Simulation summary

With DFT (PBE), we obtain for CsNaI$_{2}$ [P$\bar{3}$m1] an elastic constant C13 of 7.19 GPa, an elastic constant C33 of 24.31 GPa, an elastic constant C44 of 6.54 GPa, a Poisson's ratio (Hill average) of 0.303, a longitudinal speed of sound in a polycrystal of 2.183 km/s and a transverse speed of sound in a polycrystal of 1.160 km/s.
Calculations on La$_{2}$CoO$_{4}$ [I4/mmm] with DFT (PBEsol) yield an elastic constant C13 of 116.2 GPa, an elastic constant C33 of 274.4 GPa, an elastic constant C44 of 67.35 GPa and a largest spin moment on one atom of 1.308 μB. In the lab, La2CoO4 (Cmce) shows an ordered moment of 2.9 μB (for Co).
Calculations on 2H-WSe$_{2}$ with LDA+SOC yield an elastic constant C13 of 12.41 GPa, an elastic constant C33 of 52.04 GPa, an elastic constant C44 of 20.89 GPa and a Poisson's ratio (Hill average) of 0.187. Measurements on WSe2 (2H, P63/mmc) find a C33 of 52.1 GPa (few layers, 300 K, Raman spectroscopy with linear chain analysis) and a C44 of 18.6 GPa (few layers, 300 K, Raman spectroscopy with linear chain analysis).
Calculations on KBiO$_{2}$ [R$\bar{3}$m] with DFT (LDA) yield an elastic constant C13 of 51.82 GPa, an elastic constant C33 of 119.9 GPa, an elastic constant C44 of 40.13 GPa, a Poisson's ratio (Hill average) of 0.278, a longitudinal speed of sound in a polycrystal of 4.482 km/s and a transverse speed of sound in a polycrystal of 2.486 km/s.
With PBE+D3(BJ), we obtain for InGaS$_{2}$ [P$\bar{6}$m2] an elastic constant C13 of 11.86 GPa, an elastic constant C33 of 38.07 GPa, an elastic constant C44 of 11.10 GPa and a Poisson's ratio (Hill average) of 0.252.
Calculations on Cu3In2GaO6 [P-3m1] with PBEsol+U yield an elastic constant C13 of 102.8 GPa, an elastic constant C33 of 366.7 GPa, an elastic constant C44 of 14.03 GPa, a Poisson's ratio (Hill average) of 0.382, a longitudinal speed of sound in a polycrystal of 5.364 km/s and a transverse speed of sound in a polycrystal of 2.342 km/s.
With DFT (PBEsol), we obtain for WP [P$\bar{6}$m2] an elastic constant C13 of 183.2 GPa, an elastic constant C33 of 551.9 GPa, an elastic constant C44 of 184.3 GPa, a Poisson's ratio (Hill average) of 0.257, a longitudinal speed of sound in a polycrystal of 6.075 km/s and a transverse speed of sound in a polycrystal of 3.477 km/s.
With DFT (PBEsol), we obtain for CdMgSSe [P3m1] an elastic constant C13 of 38.75 GPa, an elastic constant C33 of 81.49 GPa, an elastic constant C44 of 13.79 GPa, a Poisson's ratio (Hill average) of 0.366, a longitudinal speed of sound in a polycrystal of 4.294 km/s and a transverse speed of sound in a polycrystal of 1.976 km/s.
Calculations on MoSeTe [P$\bar{6}$m2] with optB88-vdW yield an elastic constant C13 of 17.63 GPa, an elastic constant C33 of 63.09 GPa and an elastic constant C44 of 15.64 GPa.
With PBE+D3(BJ), we obtain for ZnSiN$_{2}$ [R3m] an elastic constant C13 of 91.68 GPa, an elastic constant C33 of 369.6 GPa and an elastic constant C44 of 75.03 GPa.
Calculations on Al$_{2}$AsSb [R3m] with optB88-vdW yield an elastic constant C13 of 26.60 GPa, an elastic constant C33 of 116.6 GPa, an elastic constant C44 of 30.83 GPa, a Poisson's ratio (Hill average) of 0.241, a Vickers hardness (empirical estimate) of 5.241 GPa and a longitudinal speed of sound in a polycrystal of 5.127 km/s.
Calculations on Lu$_{2}$Si$_{3}$N$_{4}$O$_{3}$ [P$\bar{4}$2$_{1}$m] with DFT (PBE) yield an elastic constant C13 of 75.19 GPa, an elastic constant C33 of 279.5 GPa, an elastic constant C44 of 71.74 GPa, a Poisson's ratio (Hill average) of 0.259, a longitudinal speed of sound in a polycrystal of 6.596 km/s and a transverse speed of sound in a polycrystal of 3.762 km/s.
Calculations on YLiOS [P3m1] with DFT (PBE) yield an elastic constant C13 of 22.20 GPa, an elastic constant C33 of 221.5 GPa, an elastic constant C44 of 15.90 GPa, a Poisson's ratio (Hill average) of 0.352, a longitudinal speed of sound in a polycrystal of 5.926 km/s and a transverse speed of sound in a polycrystal of 2.829 km/s.
Calculations on LiBSiSe$_{4}$ [I$\bar{4}$] with DFT (PBEsol) yield an elastic constant C13 of 34.36 GPa, an elastic constant C33 of 52.37 GPa, an elastic constant C44 of 29.49 GPa, a Poisson's ratio (Hill average) of 0.287, a longitudinal speed of sound in a polycrystal of 3.987 km/s and a transverse speed of sound in a polycrystal of 2.178 km/s.
With DFT (PBEsol), we obtain for CdMg$_{4}$S$_{3}$Se$_{2}$ [R3m] an elastic constant C13 of 38.32 GPa, an elastic constant C33 of 82.55 GPa, an elastic constant C44 of 14.64 GPa, a Poisson's ratio (Hill average) of 0.361, a longitudinal speed of sound in a polycrystal of 4.899 km/s and a transverse speed of sound in a polycrystal of 2.285 km/s.
With DFT (r2SCAN), we obtain for InAuSb$_{2}$ [P$\bar{4}$m2] an elastic constant C13 of 48.72 GPa, an elastic constant C33 of 58.94 GPa, an elastic constant C44 of 8.76 GPa, a Poisson's ratio (Hill average) of 0.427, a longitudinal speed of sound in a polycrystal of 2.970 km/s and a transverse speed of sound in a polycrystal of 1.062 km/s.
With GFN1-xTB (tight binding), we obtain for W$_{2}$Mo$_{2}$S$_{7}$Se [P3m1] (remark: doubtful: it relaxed to a cell whose proportions differ from the given one's by over 8%) an elastic constant C13 of 12.33 GPa, an elastic constant C33 of 86.86 GPa, an elastic constant C44 of 9.90 GPa and a Poisson's ratio (Hill average) of 0.272.
With DFT (PBEsol), we obtain for LiCu$_{3}$O$_{2}$ [R$\bar{3}$m] an elastic constant C13 of 83.72 GPa, an elastic constant C33 of 112.8 GPa, an elastic constant C44 of 9.54 GPa, a Poisson's ratio (Hill average) of 0.456, a longitudinal speed of sound in a polycrystal of 4.585 km/s and a transverse speed of sound in a polycrystal of 1.299 km/s.
Calculations on InAlS$_{3}$ [P6$_{3}$/mmc] with PBE+D3(BJ) yield an elastic constant C13 of 47.34 GPa, an elastic constant C33 of 163.9 GPa, an elastic constant C44 of 44.60 GPa, a Poisson's ratio (Hill average) of 0.328, a longitudinal speed of sound in a polycrystal of 5.752 km/s and a transverse speed of sound in a polycrystal of 2.912 km/s.
With PBE+D3(BJ), we obtain for Al$_{5}$As$_{2}$Sb$_{3}$ [I$\bar{4}$m2] an elastic constant C13 of 44.61 GPa, an elastic constant C33 of 90.15 GPa and an elastic constant C44 of 43.08 GPa.
Calculations on NbCo$_{2}$Al [P4/mmm] with DFT (PBE) yield an elastic constant C13 of 145.5 GPa, an elastic constant C33 of 289.7 GPa, an elastic constant C44 of 116.2 GPa, a Poisson's ratio (Hill average) of 0.295, a longitudinal speed of sound in a polycrystal of 6.411 km/s and a transverse speed of sound in a polycrystal of 3.454 km/s.
Calculations on AlB2-type ThAl$_{2}$ with LDA+SOC yield an elastic constant C13 of 69.10 GPa, an elastic constant C33 of 107.1 GPa, an elastic constant C44 of 84.57 GPa, a Poisson's ratio (Hill average) of 0.225, a longitudinal speed of sound in a polycrystal of 5.040 km/s and a transverse speed of sound in a polycrystal of 3.002 km/s.
Calculations on La$_{4}$Y$_{2}$O$_{9}$ [R3] with DFT (PBEsol) yield an elastic constant C13 of 87.25 GPa, an elastic constant C33 of 142.7 GPa, an elastic constant C44 of 65.54 GPa, a Poisson's ratio (Hill average) of 0.360, a longitudinal speed of sound in a polycrystal of 5.299 km/s and a transverse speed of sound in a polycrystal of 2.479 km/s.
Calculations on alpha-LiBi with vdW-DF yield an elastic constant C13 of 19.95 GPa, an elastic constant C33 of 36.41 GPa, an elastic constant C44 of 6.24 GPa, a Poisson's ratio (Hill average) of 0.354, a longitudinal speed of sound in a polycrystal of 2.508 km/s and a transverse speed of sound in a polycrystal of 1.193 km/s.